First-principles data

| Crystal | Symmetry | Case | Method | Remark | Result | expt. |
|---|---|---|---|---|---|---|
| Sr3Zn intermetallic | P4/mmm | +2% biaxial strain in the (001) plane | AM05 | - | DOS within ~0.2 eV of EF 0.996 states/eV per atom; average Fermi velocity 3.278 10⁵ m/s | - |
| Pt3Ag5 intermetallic | Cmmm | - | PBEsol | - | DOS within ~0.2 eV of EF 0.482 states/eV per atom; modulus of rigidity (Hill average) 46.38 GPa; Hill Young's modulus EH 127.5 GPa; Poisson's ratio (Hill) 0.375; polycrystalline longitudinal elastic wave velocity vl 3.976 km/s; S-wave velocity of the polycrystalline material 1.777 km/s | - |
| Mn3IrCu2Al3 intermetallic | P-62m | at 12 GPa | LDA | - | DOS within ~0.2 eV of EF 0.557 states/eV per atom; spin polarization near the Fermi level -38.96 %; max. atomic spin moment ms 2.840 μ_B | - |
| Ni5CuAl4 | P4/mmm | - | vdW-DF-cx | - | DOS within ~0.2 eV of EF 0.459 states/eV per atom | - |
| Ru3Pt2NiAl2 intermetallic | P4/mmm | - | r2SCAN | - | DOS within ~0.2 eV of EF 0.884 states/eV per atom | - |
| NpCuPO | P4/nmm | - | PBEsol | - | DOS within ~0.2 eV of EF 1.355 states/eV per atom; spin polarization near the Fermi level 95.57 %; max. atomic spin moment ms 3.190 μ_B | - |
| CaScMn2Ge2 | P-3m1 | - | r2SCAN | - | DOS within ~0.2 eV of EF 0.558 states/eV per atom; spin polarization near the Fermi level -49.73 %; max. atomic spin moment ms 3.751 μ_B | - |
| L10 FePt | - | at 8 GPa | HSE06 | - | DOS within ~0.2 eV of EF 0.346 states/eV per atom; spin polarization near the Fermi level -42.37 %; max. atomic spin moment ms 3.335 μ_B | FePt (P4/mmm): ordered moment 2.8 μB (for Fe, by neutron diffraction, on a bulk sample) |
| hafnium cobalt nickel silicide (HfCoNiSi3) | R3m | +1.5% biaxial strain in the (0001) plane | PBEsol | - | DOS within ~0.2 eV of EF 0.373 states/eV per atom; strain-induced change in total energy 5.111 meV atom⁻¹; half-trace of the in-plane stress tensor (compression negative) 3.832 GPa | - |
| GeSiC | I-4m2 | +3% biaxial strain in the (001) plane, other dimensions held | PBEsol | - | DOS within ~0.2 eV of EF 0.201 states/eV per atom; strain-induced change in total energy 20.25 meV atom⁻¹; half-trace of the in-plane stress tensor (compression negative) 7.176 GPa | - |
| titanium chromium tin oxide (Ti5CrSn2O) | Cm | - | r2SCAN | - | DOS within ~0.2 eV of EF 0.776 states/eV per atom | - |
| Ga3PAs2 | Immm | on the lattice of In3PAs2 | rVV10 | - | DOS within ~0.2 eV of EF 0.710 states/eV per atom | - |
| VCu3 | Pmmn | - | SOGGA11 | - | DOS within ~0.2 eV of EF 0.707 states/eV per atom; relative energy vs. the Fm-3m polymorph -8.49 meV atom⁻¹ | - |
| Sc4CdCu2Zn | R-3m | +1.5% biaxial strain in the (0001) plane | PBEsol | - | DOS within ~0.2 eV of EF 0.891 states/eV per atom; strain-induced change in total energy 4.535 meV atom⁻¹; half-trace of the in-plane stress tensor (compression negative) 2.600 GPa | - |
| GdIn2 intermetallic | P6/mmm | - | SCAN+rVV10 | - | DOS within ~0.2 eV of EF 0.458 states/eV per atom; average Fermi velocity 6.134 10⁵ m/s; spin polarization near the Fermi level -40.71 %; max. atomic spin moment ms 7.002 μ_B | - |
| tungsten niobium sulfide (WNb2S6) | P-6m2 | at 2 GPa | LAK | - | DOS within ~0.2 eV of EF 0.561 states/eV per atom | - |
| nickel rhodium fluoride (NiRhF6) | R-3 | on the lattice of GeRhF6 | LDA | - | DOS within ~0.2 eV of EF 0.740 states/eV per atom; spin polarization near the Fermi level -71.34 %; max. atomic spin moment ms 1.680 μ_B | - |
| tantalum ruthenium chromium nitride (TaRu2CrN4) | R3m | - | r2SCAN | - | DOS within ~0.2 eV of EF 0.331 states/eV per atom; spin polarization near the Fermi level 97.82 %; max. atomic spin moment ms 3.045 μ_B | - |
| IrRuZnGa intermetallic | F-43m | - | MS2 | - | DOS within ~0.2 eV of EF 0.895 states/eV per atom; average Fermi velocity 4.538 10⁵ m/s | - |
| ZrPt2In5 intermetallic | I4/mmm | - | PBEsol | - | DOS within ~0.2 eV of EF 0.306 states/eV per atom | - |
| mercury technetium fluoride (HgTcF6) | C2/m | +2.25% shear strain between [001] and [010] | rev-vdW-DF2 | doubtful: the average over energy may be far from the value at the Fermi level itself, and can even change the other way | DOS within ~0.2 eV of EF 1.460 states/eV per atom | - |
| Co5Pd4Ni intermetallic | P3m1 | -1% uniaxial strain along [1-100] | PBEsol | doubtful | DOS within ~0.2 eV of EF 0.992 states/eV per atom; spin polarization near the Fermi level -66.74 %; strain-induced change in total energy 0.994 meV atom⁻¹ | - |
| Sr2Cu2SiGe5 | Amm2 | - | PBEsol | - | DOS within ~0.2 eV of EF 0.215 states/eV per atom | - |
| Heusler TiCu2Al | - | +2.4% biaxial strain in the (111) plane, other dimensions held | LDA | - | DOS within ~0.2 eV of EF 0.461 states/eV per atom; average Fermi velocity 4.623 10⁵ m/s | - |